First-principles data

r2SCAN+D3(BJ) gives vacancy-ordered double perovskite Rb2SnCl6 (ε_[001] = +1%, uniaxial) an average volume per atom of 28.3 A^3/atom. In the lab, unstrained Rb2SnCl6 (Fm-3m) shows a volume of 28.94 Å³/atom (diffraction).
PET-OMat-S+D3(BJ) (machine-learned potential) predicts that tetragonal YTeI (space group #129) has a frequency of the lowest Γ-point optical mode (negative values denote imaginary frequencies) of 37.42 cm^-1.
HSE predicts that orthorhombic InGa3SbAs3 (space group #38) (1 GPa) has a calculated Eg^dir of 0.763 eV.
HSE predicts that monoclinic La3Tl3S3TeSe2 (space group #8) has a calculated VBM–CBM gap of 2.41 eV.
GGA-PBEsol gives hexagonal Y3ZnNiCuAl3 (space group #174) (remark: without LO-TO splitting) a highest-frequency Γ mode without LO–TO splitting of 292 cm^-1.
PET-OMat-S (machine-learned potential) gives tetragonal PdAuIn4 (space group #123) a frequency of the lowest Γ-point optical mode (negative values denote imaginary frequencies) of 69.97 cm^-1.
HISS gives rhombohedral Pb2MgSn2S5 (space group #166) (same cell size and shape as Pb2CdSn2S5) a calculated Eg^dir of 0.806 eV.
HSE gives tetragonal CaIrGa3 (space group #107) (same cell size and shape as CaIrSn3) (remark: doubtful: a control may not isolate what it is meant to, or may not be quite as described) a density of states N(E) averaged over approximately EF ± 0.2 eV of 0.400 states/eV per atom.
rev-vdW-DF2 gives cubic CoAsS (space group #198) (same cell size and shape as RhAsS) a calculated Eg^dir of 1.042 eV.
r²SCAN predicts that tetragonal MgZn2Te3 (space group #115) has an a-axis length of 4.392 Å, a cell length c of 18.80 Å, a density ρ of 4.924 g/cm3 and a mean NN distance of 2.689 Å.
GGA-PBEsol predicts that cubic Ti2MnRu (space group #225) (remark: without LO-TO splitting) has a highest-frequency Γ mode without LO–TO splitting of 292 cm^-1.
HSE gives orthorhombic InAlB2P4 (space group #25) (10 GPa) a calculated VBM–CBM gap of 0.72 eV.
r²SCAN gives monoclinic Sc4SnO8 (space group #12) a density ρ of 4.020 g/cm3, a mean NN distance of 2.001 Å, an a-axis length of 12.94 Å, a lattice parameter b of 3.263 Å, a cell length c of 10.17 Å and a β (conventional cell) of 124.9 °.
BEEF-vdW predicts that tetragonal ScHfP2 (space group #123) has a bulk modulus K of 123 GPa.
optPBE-vdW predicts that tetragonal Sr3Ga2O6 (space group #139) has an average volume per atom of 14.1 A^3/atom.
GGA-PBEsol gives orthorhombic KCaBr3 (space group #63) ((001) biaxial strain, ε∥ = -2.25%, ε⊥ = 0) (remark: without LO-TO splitting) a highest-frequency Γ mode without LO–TO splitting of 225 cm^-1.
Stillinger-Weber (force field) gives Cd5ZnSSe5 (space group R3) an average volume per atom of 26.3 A^3/atom.
HSE12 predicts that tetragonal PdNiCuGa (space group #119) has a calculated VBM–CBM gap of 0.00 eV.
vdW-DF-cx predicts that tetragonal NbAu4 (space group #87) (ε_[001] = -0.8%, uniaxial) has a density of states N(E) averaged over approximately EF ± 0.2 eV of 0.985 states/eV per atom, an elastic strain energy of 0.521 meV atom⁻¹ and a tension-positive uniaxial stress of -0.522 GPa.
GGA-PBEsol predicts that monoclinic SnSi3CGe3 (space group #6) has an average volume per atom of 20.0 A^3/atom.
GGA-PBEsol predicts that orthorhombic YCu3Si2 (space group #65) has a density of states N(E) averaged over approximately EF ± 0.2 eV of 0.291 states/eV per atom, a Voigt–Reuss–Hill shear modulus of 68.61 GPa, a Young's modulus (Voigt–Reuss–Hill average) of 175.2 GPa, an isotropically averaged Drude plasma energy of 5.060 eV, a product of resistivity and electron mean free path, averaged over directions of 14.27 10⁻¹⁶ Ω m² and a ν_VRH of 0.276.
GGA-PBEsol predicts that monoclinic ZrTiNb2N2 (space group #6) has a room-temperature resistivity of 38.2 μΩ cm.
GGA-PBEsol gives tetragonal YCr2SiP (space group #107) (remark: not the ground state) a net magnetization of 0.37 μB per atom.
PET-OMat-S+D3(BJ) (machine-learned potential) gives orthorhombic Hg3S2Se (space group #36) a bulk modulus K of 52 GPa.
HSE predicts that orthorhombic Ti2MoSi6 (space group #21) has a density of states N(E) averaged over approximately EF ± 0.2 eV of 0.225 states/eV per atom.
sX-LDA gives rhombohedral NaMoCl6 (space group #148) a largest on-site spin moment of 1.018 μB.
PET-OMAD-S (machine-learned potential) gives monoclinic Nb4VCrC2N4 (space group #8) ((100) biaxial strain, ε∥ = +3%, ε⊥ = 0) a frequency of the lowest Γ-point optical mode (negative values denote imaginary frequencies) of 148.0 cm^-1.
HSE gives tetragonal Na2ZnSnS4 (space group #121) a calculated VBM–CBM gap of 2.57 eV. As measured, Na2ZnSnS4 (tetragonal, I-4) has a band gap of 3.1 eV.
HSE06+D3(BJ) predicts that monoclinic Th3Se3H3IBr2 (space group #8) has a frequency of the lowest Γ-point optical mode (negative values denote imaginary frequencies) of 58.65 cm^-1.
HSE06+BSE predicts that r-BN (ε_[11-20] = -1%, uniaxial) has an exciton binding energy (lowest direct state) of 0.827 eV, a first bright exciton energy EX of 5.196 eV and a n_BSE(589 nm) of 2.203. Experimentally, unstrained BN (hexagonal, P63/mmc) has an exciton binding energy of 130 meV. Experimentally, unstrained BN (zincblende, F-43m) has a refractive index of 2.1.
SevenNet-l3i5 (machine-learned potential) gives orthorhombic TiSi3C4 (space group #25) a formation enthalpy of -0.23 eV atom⁻¹.
rVV10 gives Hf2ZrTi3Nb3Ga3 (space group Cmm2) (remark: doubtful: it includes the strain energy of another functional's geometry) an excess enthalpy over a mechanical mixture of P4mm HfTiNbGa and P4mm ZrTiNbGa of 0.266 meV atom⁻¹.